Q: What does PBEsol give for ordered Mg0.5Zn0.5O (R3m, #160) (-0.8% equibiaxial strain in (0001)) (remark: without LO-TO splitting)?
A: The highest-frequency Γ mode without LO–TO splitting is 549 cm-1.

Q: What does optB88-vdW give for lanthanum cadmium sulfide (La2CdS4) (Fd-3m, #227)?
A: The hole conductivity effective mass (directional harmonic mean) is 0.709 m_e, the Voigt–Reuss–Hill shear modulus is 17.68 GPa, the Hill-averaged Young's modulus is 47.94 GPa, the C11 is 73.79 GPa and the C12 is 46.00 GPa.

Task: estimate the rigid-ion Morse (force field) result for Zr3GeO8 (R-3m).
Answer: Voigt–Reuss–Hill shear modulus 129.7 GPa, Hill-averaged Young's modulus 339.0 GPa, C11 437.8 GPa, C12 191.7 GPa, C13 236.2 GPa and C33 437.8 GPa

Task: estimate the PET-MAD-S 1.6 (machine-learned potential) result for GaAlSb2 (Cm).
Answer: bulk modulus B0 50 GPa

Q: What does LDA give for beryllium zinc mercury sulfide (BeZn3Hg3S7) (R3m, #160)?
A: The average electron effective mass is 0.08 m_e.

Q: What does r²SCAN give for B1 PbTe?
A: The mean atomic volume is 35 A^3/atom.
As measured, it has a volume of 33.60 Å³/atom (diffraction).

Task: estimate the PBEsol result for Mn2InB2 (Cmmm) (+5.4% shear strain between [001] and [100]).
Answer: theoretical VBM–CBM gap 0.0 eV

Task: estimate the PBEsol result for WMoO6 (P4cc) (+1.5% uniaxial strain along [001]).
Answer: E(ε) − E(0) 1.059 meV atom⁻¹ and uniaxial stress (tension positive) 1.835 GPa

Task: estimate the MACE-MPA-0 (machine-learned potential) result for TiHf2NbS8 (Cmm2) (remark: without LO-TO splitting).
Answer: highest-frequency Γ mode without LO–TO splitting 373 cm-1

Task: estimate the r²SCAN result for In7AlP8 (P-42m).
Answer: mean atomic volume 25 A^3/atom

Task: estimate the PBEsol result for the Mn-Pt-Ni compound MnPtNi6 (P4/mmm, #123) (+2% [110] uniaxial strain, lateral dimensions fixed).
Answer: magnetization M 0.9 Bohr magnetons per atom

Task: estimate the PBE result for Nb4AlC3 (P63/mmc) (-2.25% biaxial strain in the (11-20) plane).
Answer: N(E) within ~0.4 eV of EF 0.292 states/eV per atom, E(ε) − E(0) 19.00 meV atom⁻¹ and average in-plane stress (σxx + σyy)/2 (tensile > 0) -10.49 GPa

Q: What does PBEsol give for Ni2NBr (P3m1, #156)?
A: The N(E) within ~0.2 eV of EF is 1.006 states/eV per atom and the ⟨vF⟩ is 2.264 10⁵ m/s.

Q: What does PBEsol give for TiCoCuAl (P4mm) (+1% uniaxial strain along [100], other dimensions held)?
A: The N(E) within ~0.2 eV of EF is 0.715 states/eV per atom, the ⟨vF⟩ is 2.991 10⁵ m/s, the E(ε) − E(0) is 0.929 meV atom⁻¹ and the uniaxial stress (tension positive) is 2.313 GPa.

Task: estimate the SevenNet-l3i5 (machine-learned potential) result for the Co-Ag-Cu-Al compound CoAgCu2Al6 (P3m1, #156).
Answer: C44 33.31 GPa, ν_VRH 0.355, longitudinal wave speed cL in a polycrystal 5.551 km/s, polycrystalline transverse sound velocity 2.633 km/s and ΘD (elastic) 354.5 K

Task: estimate the PBE result for PtNi3Ge2Si2 (Pm) (+3% uniaxial strain along [001], other dimensions held).
Answer: N(E) within ~0.2 eV of EF 0.339 states/eV per atom